First-principles data

| Crystal | Symmetry | System | experiment | Method | Remark | Result |
|---|---|---|---|---|---|---|
| In2Pt3(0001) surface | P63/mmc | 13.7 Å film | - | DFT (PBEsol) | doubtful | D(E) averaged from about 0.2 eV below to about 0.2 eV above EF 0.405 states/eV per atom |
| AgFeGa4Se8 | C2 | neutral Se vacancy (site 2 of 4), 28-atom cell | - | DFT (r2SCAN) | - | D(E) averaged from about 0.4 eV below to about 0.4 eV above EF 0.040 states/eV per atom; near-EF spin polarization -71.64 %; total spin moment per cell 8 μB; largest on-site spin moment 3.292 μB |
| Ti2CSi | Pmc21 | - | - | DFT (PBEsol) | - | θD from elastic constants 771.9 K |
| CdZnSSe | P3m1 | (11-20) surface, 6.0 Å film | Cd0.5Zn0.5S0.5Se0.5 (wurtzite, P63mc): band gap 2.45 eV (film, 300 K, optical transmission) | HSE06@PBE | - | calculated Eg 3.00 eV |
| CoSbO4 | Imma | (110) surface, 6.3 Å film | - | HSE03 | - | calculated Eg 2.72 eV |
| defect chalcopyrite CdIn2Se4 | I-4 | neutral In-on-Cd antisite, 35-atom cell, from the pure elements | - | DFT (r2SCAN) | - | ΔEf 0.94 eV |
| gamma-yttrium disilicate(010) surface | - | 5.4 Å film | - | DFT (PBE) | - | calculated Eg^dir 3.739 eV |
| silver(II) oxide (AgO) | - | (101)-oriented film, about 8 Å thick, with Se for the outermost O | - | hybrid DFT (HSE06) | - | calculated Eg 0.00 eV |
| lanthanum trihydride (LaH3) | Fm-3m | (110) slab, 7.9 Å film | - | PET-OMAD-S (machine-learned potential) | - | E_surf -0.51 J/m² |
| GaSbSe2Te | C2/m | 2D slab, 2 layers | - | r²SCAN+D3(BJ) | - | IP 5.17 eV |
| Ga6AsN5 | P31m | - | - | PW91 | - | cell volume per atom 13.6 Å³ per atom |
| ordered Sb2S0.5Se0.5Te2 | P1 | neutral Cu interstitial, 30-atom cell, from the pure elements | - | PET-OMAD-S+D3(BJ) (machine-learned potential) | - | ΔEf 0.78 eV |